Computed values

HSE06, on the structure from r2SCAN, of the electrons alone, at long wavelengths gives tetragonal BeB2S4 in I-4 a refractive index from the HSE06 hybrid functional of 2.415 and a HSE06 birefringence of 0.033.

DFT (PBE) gives hexagonal TaWOs6 in P63/mmc a ΔE_f of -0.08 eV atom⁻¹.

DFT (PBE) predicts that tetragonal Fe2Ga9 in I4/mmm has a maximum local magnetic moment of 1.73 μ_B, a J_s of 0.00 T, a magnitude of the spin polarization at the Fermi level of 0.0 % and an E(lowest non-FM order) − E(FM) of -41 meV per magnetic atom.

r2SCAN+U gives LiNi4FeF12 in I41md a calculated density of 4.39 g cm⁻³ and an E_compound − E_competing phases of 13 meV atom⁻¹.

DFT (r2SCAN) gives Li2MgSiO4 in P2/c a bulk modulus B_0 of 139 GPa.

When RbMnBr3 (P63/mmc) is measured, the volume is 31.43 Å³/atom (diffraction). r2SCAN+U predicts that orthorhombic RbMnBr3 in Cmcm has a mean atomic volume of 30.2 Å³/atom.

DFT (r2SCAN) gives Sr2CaReO6 in P21/c a calculated density of 6.00 g cm⁻³, an E_compound − E_competing phases of -22 meV atom⁻¹, a cohesive energy (E_coh) of 5.78 eV atom⁻¹ and a density of states at the Fermi level of 0.12 per eV per atom.

DFT (r2SCAN) predicts that CaCrO3 in Pnma has a calculated minimum direct band gap of 0.43 eV.

DFT (r2SCAN) predicts that hexagonal Hf5Sn3C in P63/mcm has a mean atomic volume of 19.4 Å³/atom.

DFT (r2SCAN) predicts that orthorhombic LuMn4Si2 in Cmmm has a ΔE_f of -0.40 eV atom⁻¹.

DFT (r2SCAN) predicts that monoclinic LiBe(SO4)F in Cc has a mean atomic volume of 11.3 Å³/atom.

DFT (r2SCAN) gives orthorhombic TiVO4 in Pca21 (remark: the magnetic order is undecided) a total magnetic moment per atom of 0.17 μB per atom.